[DFT (PBEsol)] In4Al2P3As3 (R3): atomic volume = 24.9 Å³ per atom
[DFT (r2SCAN)] BaRu2Ge2 (Fddd): atomic volume = 21.6 Å³ per atom
[DFT (PBEsol)] MoCo3Si2Ge2 (P1): atomic volume = 12.4 Å³ per atom
[optB88-vdW] Hg3Zn2Te5 (C2): atomic volume = 34.3 Å³ per atom
[PET-MAD-S 1.6 (machine-learned potential)] Sr4Au4BiSb (P4/m): atomic volume = 28.2 Å³ per atom
[DFT (PBEsol)] AuCoO2 (P6_3/mmc): atomic volume = 10.8 Å³ per atom
[MACE-MPA-0 (machine-learned potential)] CoRuPt2Ni6Al6 (Imm2): atomic volume = 12.6 Å³ per atom
[DFT (PBEsol)] Ti4InN2S (Amm2): atomic volume = 12.9 Å³ per atom
[DFT (r2SCAN)] MgCu2Zn4 (I4/mmm): atomic volume = 14.2 Å³ per atom
[DFT (PBEsol)] Li6Sn2SiF18 (P3): atomic volume = 11.0 Å³ per atom
[DFT (r2SCAN)] RuCoCu2 (P4/mmm) (remark: doubtful): atomic volume = 12.1 Å³ per atom
[DFT (r2SCAN)] Cd3BPO7 (Cm): atomic volume = 13.2 Å³ per atom
[DFT (PBEsol)] TaAg4 (I4/m): atomic volume = 16.7 Å³ per atom
[SevenNet-l3i5 (machine-learned potential)] RuNbO4 (I4_1md): atomic volume = 11.6 Å³ per atom
[PET-OMat-S (machine-learned potential)] YIr4Ge6 (I-42m): atomic volume = 18.2 Å³ per atom
[DFT (PBEsol)] LaCr2P2 (I4/mmm): atomic volume = 16.4 Å³ per atom
[DFT (r2SCAN)] V2MoO6 (P42/mnm): atomic volume = 10.0 Å³ per atom
[Stillinger-Weber (force field)] ZnHgSe2 (Cm): atomic volume = 25.3 Å³ per atom
[DFT (r2SCAN)] CsKAl2Te4 (C2): atomic volume = 40.0 Å³ per atom
[DFT (r2SCAN)] TiNb (P4/nmm): atomic volume = 17.6 Å³ per atom
[DFT (PBEsol)] Nb3ZnMg2 (P4/mmm): atomic volume = 17.5 Å³ per atom
[DFT (LDA)] Al5GaSe6 (Cm): atomic volume = 23.8 Å³ per atom
[PET-OMAD-S (machine-learned potential)] YZnGa3 (I4mm): atomic volume = 18.1 Å³ per atom
[hybrid DFT (HSE06)] CaSr3Pd (Fmm2): atomic volume = 44.5 Å³ per atom
[DFT (r2SCAN)] Zr4WZn3 (P4/mmm): atomic volume = 18.6 Å³ per atom
[SevenNet-l3i5+D3(BJ) (machine-learned potential)] Ca2HgSn (Fm-3m): atomic volume = 26.8 Å³ per atom
[DFT (PBEsol)] Ru2Ag3Cu3 (C2/m): atomic volume = 13.9 Å³ per atom
[DFT (r2SCAN)] Sr2Bi3 (Immm): atomic volume = 35.7 Å³ per atom [observed: Sr2Bi3 (Pnna): volume 35.03 Å³/atom (diffraction)]
[r2SCAN+SOC] Zr3TiN4 (I4/mmm): atomic volume = 11.5 Å³ per atom
[MACE-MPA-0 (machine-learned potential)] Mo6CuPt (Pm-3): atomic volume = 15.4 Å³ per atom
[DFT (LDA)] Mg8Ga2SnPb (I4/mmm): atomic volume = 23.2 Å³ per atom
[MACE-MPA-0 (machine-learned potential)] hexagonal palladium silicide: atomic volume = 14.5 Å³ per atom [observed: volume 13.94 Å³/atom (diffraction)]